First-principles data

compound & symmetry & system & theory & remark & mean atomic volume [Å^3/atom] & lab value \\
\hline
Li3TaO4 & Pmn21 & at 2.5 GPa & HSE06 & - & 10 & Li3TaO4 (C2/c) at ambient pressure: volume 9.39 Å³/atom (diffraction) \\
YRu & R-3m & - & PBEsol & - & 20 & - \\
Mn$_{4}$GaAl$_{3}$ & #47 & ferromagnetic & r2SCAN & - & 13 & - \\
RuGa$_{2}$ & #123 & - & PBEsol & - & 17 & - \\
InSb & #63 & at p = 1 GPa & r2SCAN & - & 28 & InSb (F-43m) at ambient pressure: volume 33.98 Å³/atom (diffraction) \\
MoCr$_{4}$Al & #216 & under uniaxial strain of +1.5% in the [110] direction & HSE06 & - & 12 & - \\
ScSiS$_{3}$ & #162 & - & r2SCAN+D3(BJ) & - & 21 & - \\
AgC$_{2}$N$_{3}$ & #62 & - & PBEsol & - & 15 & volume 14.53 Å³/atom (diffraction) \\
Tl$_{2}$Al$_{3}$P$_{3}$S$_{3}$ & #25 & - & PET-OMat-S (machine-learned potential) & - & 25 & - \\
VSi & #198 & - & rMS-RPBEl & - & 13 & - \\
NbP$_{2}$ & #12 & (001) plane strained biaxially by +2% & WC & - & 16 & - \\
Hf2Co6B & Fm-3m & - & PBEsol & - & 11 & - \\
CH4N2O & Pnma & - & LDA & - & 7 & - \\
C$_{12}$H$_{16}$CdN$_{2}$O$_{8}$ & #12 & at p = 3 GPa & HSE06+D3(BJ) & - & 8 & C12H16CdN2O8 (C2/m) at ambient pressure: volume 9.86 Å³/atom (293 K, diffraction) \\
Hf2TiVO8 & Imm2 & - & r2SCAN & - & 11 & - \\
VO & #166 & C2/m before relaxation & revTPSS & - & 9 & VO (Fm-3m): volume 8.74 Å³/atom (diffraction) \\
C$_{2}$H$_{2}$N$_{2}$O & #62 & at p = 3 GPa & rVV10 & - & 9 & - \\
La$_{2}$Te$_{2}$HF & #187 & - & PBEsol & - & 23 & - \\
Ba$_{4}$Rh$_{2}$Au$_{2}$CN & #139 & - & MACE-MPA-0 (machine-learned potential) & - & 27 & - \\
LiCaBi & #194 & - & PBEsol & - & 25 & - \\
CsScMnCl$_{6}$ & #149 & - & PBEsol & - & 31 & - \\
Ga$_{2}$CuAgO$_{4}$ & #187 & - & PBEsol & - & 11 & - \\
HgGeTeO6 & P312 & - & r2SCAN & - & 12 & - \\
MnCoZrSi$_{2}$ & #119 & - & r2SCAN & doubtful & 14 & - \\
Be$_{4}$CdSnS$_{6}$ & #10 & - & PET-OMat-S (machine-learned potential) & doubtful: it relaxed to a cell whose proportions differ from the given one's by over 8% & 17 & - \\
1T-MoS$_{2}$ & #164 & at p = 4 GPa & HSE06+D3(BJ) & - & 15 & MoS2 (R3m) at ambient pressure: volume 17.73 Å³/atom (diffraction) \\
Zr$_{2}$SnS$_{6}$ & #164 & (0001) plane strained biaxially by -1.2% & rev-vdW-DF2 & - & 22 & - \\
Ag$_{5}$F$_{4}$I & #87 & (001) plane strained biaxially by +0.75% & PET-MAD-S 1.6 (machine-learned potential) & - & 18 & - \\
OsTlBr6 & R-3m & -1.5% uniaxial strain along [11-20] & r2SCAN & - & 32 & - \\
Ca$_{2}$NiI & #11 & - & PBEsol & - & 27 & - \\
Mn$_{3}$Fe$_{4}$Co & #10 & at p = 10 GPa & MEAM (force field) & - & 11 & - \\
RbBrF & #139 & - & HSE06 & - & 28 & - \\